As measured, CuNbO3 (C2/m) has a volume of 13.54 Å³/atom (diffraction). Calculations on CuNbO3 [R-3] with GGA-PBEsol yield a volume per atom of 11.1 Å³/atom.

Calculations on Bi2 Sn1 Zr6 [P-62m, no. 189] with HISS yield a volume per atom of 23.3 Å³/atom.

With HSE, we obtain for Ca1 Mg1 Se4 Zn2 [Imm2, no. 44] a volume per atom of 27.9 Å³/atom.

Calculations on Ag2 Mg1 Zn6 [C2/m, no. 12] with r²SCAN yield a volume per atom of 15.6 Å³/atom.

Calculations on Au1 C1 N1 O1 [Cmcm, no. 63] with LDA yield a volume per atom of 13.8 Å³/atom.

Calculations on TiNiZn5 [P4/mmm] with GGA-PBEsol yield a volume per atom of 14.3 Å³/atom.

Calculations on C5 Mo1 Si2 Ti2 [P3m1, no. 156] (P3m1 order with 0% unlike pairs) with r²SCAN yield a volume per atom of 12.0 Å³/atom.

With GGA-PBEsol, we obtain for Au1 Cu1 Fe2 O4 [P-6m2, no. 187] (-1.2% biaxial strain in the (0001) plane) (remark: doubtful: it relaxed to a cell whose proportions differ from the given one's by over 8%) a volume per atom of 10.2 Å³/atom.

With PET-OMat-S+D3(BJ) (machine-learned potential), we obtain for Cl4 Cu2 Mg1 [Fmm2, no. 42] a volume per atom of 21.2 Å³/atom.

With r2SCAN+SOC, we obtain for Sn5C4O [Immm] a volume per atom of 13.9 Å³/atom.

Calculations on Au1 C2 Rb1 [P4/mmm, no. 123] with GGA-PBEsol yield a volume per atom of 25.7 Å³/atom.

Calculations on Ba2 Ge1 O4 [Ama2, no. 40] with r²SCAN yield a volume per atom of 17.9 Å³/atom.